Simulation summary

With r2SCAN, we obtain for RbAlO2 in Cmce an atomic volume of 16.7 Å^3/atom. In the lab, RbAlO2 (Fd-3m) shows a volume of 15.47 Å³/atom (diffraction).
With r2SCAN, we obtain for As₂Mn₅Se₂ in Pccm a net magnetic moment μ of 0.00 μB per atom.
Calculations on full-Heusler MnPd₂Sb with PBE yield a mass per unit volume of 9.53 g/cc, a signed distance to the hull of all other phases (positive above) of 63 meV/atom, a cohesive energy per atom of 3.80 eV per atom and a total density of states (TDOS) at EF of 0.40 per eV per atom.
Calculations on KN₂P in I4̄2d with r2SCAN yield a mass per unit volume of 3.29 g/cc, a signed distance to the hull of all other phases (positive above) of -56 meV/atom and a cohesive energy per atom of 4.16 eV per atom.